Task: estimate the DFT (r2SCAN) result for Tc3Co (Pmm2).
Answer: bulk modulus 283 GPa

Task: estimate the DFT (r2SCAN) result for W₂InRbO₈ (C2/c).
Answer: bulk modulus 80 GPa

Q: What does DFT (r2SCAN) give for ZnSiP₂ (Pna2₁)?
A: The bulk modulus is 93 GPa.
In the lab, ZnSiP2 (I-42d) shows a bulk modulus of 97.5 GPa (powder).

Task: estimate the DFT (r2SCAN) result for Zr2Ge2PS (P4/nmm).
Answer: bulk modulus 127 GPa

Q: What does DFT (r2SCAN) give for Hf11Al3B16 (P-3m1)?
A: The bulk modulus is 195 GPa.

Q: What does DFT (r2SCAN) give for Cu₃Li (Pm-3m)?
A: The bulk modulus is 108 GPa.

Task: estimate the DFT (PBEsol) result for Nb₆Zr₃NaN₆S₆ (P-31m).
Answer: bulk modulus 77 GPa

Task: estimate the DFT (r2SCAN) result for Nb₂YC₃ (P-3m1).
Answer: bulk modulus 241 GPa

Task: estimate the DFT (r2SCAN) result for GdIn3Ga8F36 (P321).
Answer: bulk modulus 29 GPa

Q: What does DFT (r2SCAN) give for V₂MgO₆ (C2/m)?
A: The bulk modulus is 40 GPa.

Q: What does r²SCAN+rVV10 give for GaSCl (P3m1)?
A: The bulk modulus is 30 GPa.

Q: What does r²SCAN+rVV10 give for CsRbNi9In11 (R3m)?
A: The bulk modulus is 37 GPa.

Q: What does r²SCAN+rVV10 give for TiTa3S6 (P63/mcm)?
A: The bulk modulus is 109 GPa.

Q: What does r²SCAN+rVV10 give for In7Te8Cl5 (P1)?
A: The bulk modulus is 14 GPa.

Q: What does DFT (r2SCAN) give for NiGd₄Ce₂O₁₂ (P-1)?
A: The bulk modulus is 159 GPa.

Task: estimate the r²SCAN+rVV10 result for SnLa₂CaO₆ (P2₁/c).
Answer: bulk modulus 145 GPa

Task: estimate the DFT (r2SCAN) result for Li2GdScNb20O32 (P1).
Answer: bulk modulus 124 GPa

Q: What does r²SCAN+U give for CoNiLi₂O₄ (P-1)?
A: The bulk modulus is 147 GPa.

Task: estimate the r²SCAN+U result for double perovskite MoNiSr₂O₆ (I4/m).
Answer: bulk modulus 152 GPa

Task: estimate the DFT (r2SCAN) result for Mo₂Ti (P-3m1).
Answer: bulk modulus 203 GPa

Q: What does r²SCAN+rVV10 give for MoK₂TeF₁₂ (P1)?
A: The bulk modulus is 23 GPa.

Task: estimate the r²SCAN+rVV10 result for HfTmLiSe₄ (P4₁22).
Answer: bulk modulus 50 GPa

Q: What does DFT (PBEsol) give for GaCu₂Ba (R-3m)?
A: The bulk modulus is 56 GPa.

Task: estimate the DFT (r2SCAN) result for SrUO4 (Cmmm).
Answer: bulk modulus 103 GPa

Q: What does DFT (PBEsol) give for PdBa₂Ge (P2₁/m)?
A: The bulk modulus is 35 GPa.

Task: estimate the r²SCAN+rVV10 result for CdAs₂ (I4₁22).
Answer: bulk modulus 48 GPa

Task: estimate the DFT (r2SCAN) result for Al₂FeReTa₂ (Cmcm).
Answer: bulk modulus 205 GPa

Q: What does r²SCAN+U+rVV10 give for Ni3Mo4O15 (P-1)?
A: The bulk modulus is 113 GPa.

Q: What does r²SCAN+rVV10 give for ordered Mg₀.₅Cd₀.₅Te (R-3m)?
A: The bulk modulus is 54 GPa.

Q: What does r²SCAN+rVV10 give for Ga3Cl7 (Pna21)?
A: The bulk modulus is 12 GPa.

Task: estimate the DFT (r2SCAN) result for W₆KTe₈ (R-3).
Answer: bulk modulus 41 GPa

Q: What does DFT (r2SCAN) give for Al₉Au₂PdBa₃ (P4/nmm)?
A: The bulk modulus is 66 GPa.